First-principles data

With EAM (force field), we obtain for CoNi2Cu2 (R3m) an elastic constant C44 of 61.96 GPa, a Poisson's ratio (Hill average) of 0.292, a longitudinal speed of sound in a polycrystal of 5.244 km/s, a transverse speed of sound in a polycrystal of 2.842 km/s and an elastic Debye temperature of 420.9 K. Calculations on NbC (P-6m2, hexagonal) with PET-OMat-S (machine-learned potential) yield a formation energy of -0.1 eV per atom. Experiment gives NbC (fcc, Fm-3m) a formation enthalpy of -140.6 kJ/mol (298 K). Calculations on MgPbSSe (P4/mmm, tetragonal) with PET-OMat-S (machine-learned potential) yield an elastic constant C44 of 22.17 GPa. With DFT (PBE), we obtain for AgCo4Rh (P-6, hexagonal) (+4.5% biaxial strain in the (10-10) plane) a magnetic moment of 1.3 μB per atom. Calculations on InGa4N5 (R3m) (+4.5% shear strain between [11-20] and [1-100]) with DFT (PBE) yield an electron effective mass of 0.09 electron masses. Calculations on ordered Mg0.4Zn0.6Se0.2Te0.8 (R3m, rhombohedral) with DFT (PBE) yield an electron effective mass of 0.11 electron masses. With WC, we obtain for rock-salt BiLu (+0.8% uniaxial strain along [111]) a lowest optical phonon at the zone centre (negative if imaginary) of 120.0 cm⁻¹. With HSE06@PBE, we obtain for orthorhombic SiSe2 (+0.75% biaxial strain in the (001) plane) a calculated smallest direct gap of 2.887 eV. Calculations on Ir (Fd-3m) with CHGNet 0.3.0 (machine-learned potential) yield a lowest optical phonon at the zone centre (negative if imaginary) of -92.48 cm⁻¹. With DFT-LDA, we obtain for SnRbCsCl6 (F-43m, cubic) (remark: doubtful) a hole mass (harmonic mean over directions) of 1.246 m_e. Calculations on ThAsTe (P4/nmm, tetragonal) with r2SCAN meta-GGA yield a density of states within about 0.2 eV of the Fermi level of 0.256 states/eV per atom, a shear modulus (Hill average) of 37.96 GPa, a Young's modulus (Hill average) of 97.92 GPa, an elastic constant C11 of 122.5 GPa, an elastic constant C12 of 53.71 GPa and an elastic constant C13 of 57.95 GPa. Calculations on AlCo4Ti (F-43m, cubic) with MACE-MPA-0 (machine-learned potential) (remark: without LO-TO splitting) yield a highest zone-center phonon of 378 cm⁻¹. With r2SCAN meta-GGA, we obtain for NbFeSe4 (P-6m2, hexagonal) a magnetic moment of 0.4 μB per atom. With DFT (PBEsol), we obtain for TiSi (Cmmm, orthorhombic) a bulk modulus of 144 GPa. Calculations on Ca3Ag3PAs2 (P-6) with DFT (PBEsol) yield a bulk modulus of 73 GPa. Calculations on Si3Ge2Sn (P3m1, trigonal) (+0.5% biaxial strain in the (0001) plane) with GFN1-xTB (tight binding) yield an energy relative to the unstrained cell of 0.494 meV/atom and a mean in-plane stress, positive in tension of 0.657 GPa. Calculations on ordered Ga0.75Al0.25P (Amm2, orthorhombic) (-1% biaxial strain in the (001) plane) with PW91 yield a volume of 21 Å³ per atom. With DFT (PBEsol), we obtain for a sheet of In3Al2GaSe4Te2 (+0.75% uniaxial strain along a shortest lattice vector) a lattice constant a of 3.995 Å, a lattice constant b of 20.45 Å, a mean distance to the nearest neighbour of 2.530 Å, a height between the outermost atoms of 5.546 Å, a shortest distance from Ga to its first shell of neighbours of 2.435 Å and a longest distance from Ga to its first shell of neighbours of 2.606 Å. With r2SCAN meta-GGA, we obtain for InAgPdFe (F-43m, cubic) a magnetic moment of 0.8 μB per atom. With PET-OMAD-S (machine-learned potential), we obtain for Ag3La3Si2Ge (P-6, hexagonal) (+0.5% biaxial strain in the (0001) plane) a volume of 22 Å³ per atom. Calculations on GeSn2N4 (P21/m, monoclinic) (+1.8% shear strain between [100] and [010]) with DFT (PBEsol) yield an electron effective mass of 0.13 electron masses. With DFT (PBEsol), we obtain for an ultrathin sheet of CdPSe3 an electron affinity of 4.2 eV. With DFT (PBE), we obtain for NiCu3 (Cmmm) a volume of 12 Å³ per atom. Calculations on InGaO3 (R-3) (+2.4% biaxial strain in the (0001) plane) with GLLB-SC yield a hole mass (harmonic mean over directions) of 2.473 m_e. With DFT (PBE), we obtain for PtCs2Cl6 (Fm-3m, cubic) (+1.5% uniaxial strain along [001], other dimensions held) a lowest optical phonon at the zone centre (negative if imaginary) of 39.71 cm⁻¹, a mean electronic relative permittivity of 2.882, a long-wavelength refractive index (mean over directions) of 1.698 and a birefringence (extraordinary less ordinary index) of 0.000. Experiment gives PtCs2Cl6 (Fm-3m) a refractive index of 1.757 (on a powder). With DFT (PBEsol), we obtain for SnSc2BaO6 (R32, rhombohedral) (at 8 GPa) a volume of 13 Å³ per atom. With DFT (PBEsol), we obtain for NbTaO5 (Pm, monoclinic) (remark: doubtful) a hole mass (harmonic mean over directions) of 2.169 m_e. Calculations on VCoMnO4 (C2/m, monoclinic) with r2SCAN meta-GGA yield a magnetic moment of 0.3 μB per atom. Calculations on AgMo3 (P2/m, monoclinic) (-1.5% uniaxial strain along [100]) with RPBE yield a density of states within about 0.2 eV of the Fermi level of 0.772 states/eV per atom, an energy relative to the unstrained cell of 1.574 meV/atom and a uniaxial stress, positive in tension of -2.083 GPa. Calculations on GeSi2N4 (Cc, monoclinic) (+1% uniaxial strain along [010], other dimensions held) with HSE06@PBE yield a calculated band gap of 4.6 eV. Calculations on TiHI (P63/mmc) with BLYP yield a calculated band gap of 0.0 eV. With revPBE, we obtain for SnCsClI2 (Pmmm, orthorhombic) (-1.5% uniaxial strain along [010], other dimensions held) a hole mass (harmonic mean over directions) of 0.429 m_e, an energy relative to the unstrained cell of 1.526 meV/atom and a uniaxial stress, positive in tension of -0.672 GPa.